| Compound | Symmetry | System | Functional | Calculated band gap E<sub>g</sub> [eV] | experiment |
|---|---|---|---|---|---|
| zinc-blende BeSe | - | - | GW (G₀W₀@PBE) | 3.81 | band gap 4.0 eV |
| AgI | F-43m | +3% biaxial strain in the (001) plane | hybrid DFT (HSE06) | 2.44 | unstrained AgI (zincblende, F-43m): band gap 2.8 eV |
| HfCoGa | P-62m, #189 | -4.5% biaxial strain in (10-10), no Poisson relaxation | DFT (LDA) | 0.00 | - |
| post-perovskite CaRuO<sub>3</sub> | - | - | HSE03 | 0.00 | CaRuO3 (Pnma): band gap 0 eV (a metal, no gap) |
| CdZnW<sub>2</sub>O<sub>8</sub> | P2, #3 | +1.2% axial strain in the [100] direction | PBE0@PBE | 5.43 | - |
| CdAs<sub>2</sub> | I4<sub>1</sub>22, #98 | +3% biaxial strain in (001), no Poisson relaxation | PBE0 | 1.55 | unstrained CdAs2 (I4122): band gap 1.0 eV (298 K) |
| W<sub>2</sub>Nb<sub>3</sub> | Fmmm, #69 | - | DFT-PBEsol | 0.00 | - |
| Al<sub>5</sub>As<sub>4</sub>Sb | I-4m2, #119 | biaxial ε<sub>∥</sub> = -1%, (001) plane | HSEsol | 1.71 | - |
| Ba<sub>2</sub>ZrTiO<sub>6</sub> | Fm-3m, #225 | -3.6% axial strain in the [001] direction | PW91 | 2.31 | unstrained Ba2ZrTiO6 (alloy, Pm-3m): band gap 3.3 eV (diffuse reflectance) |
| Pd<sub>2</sub>CoNiGe<sub>2</sub> | P-6m2, #187 | - | DFT-PBEsol | 0.00 | - |
| Cd<sub>2</sub>TiSnO<sub>6</sub> | R3, #146 | - | HSEsol | 3.66 | - |
| RbAgCl<sub>2</sub> | P-3m1, #164 | cell parameters taken from RbAgBr<sub>2</sub> | HSE03 | 3.66 | - |
| PbBi<sub>6</sub>Te<sub>10</sub> | R-3m, #166 | -2.25% biaxial strain in (0001), no Poisson relaxation | PBE+D3(BJ) | 0.33 | - |
| Sn2Pt2S7Se | Cm | - | HSE06@PBE | 1.57 | - |
| Be<sub>2</sub>Zn<sub>2</sub>STe<sub>3</sub> | Cm, #8 | biaxial ε<sub>∥</sub> = +2%, (001) plane | HSE06@PBE | 2.05 | - |
| HfVSSe<sub>3</sub> | P3m1, #156 | ε = +1% along [1-100], all other strain components zero | PBE+D3(BJ) | 0.00 | - |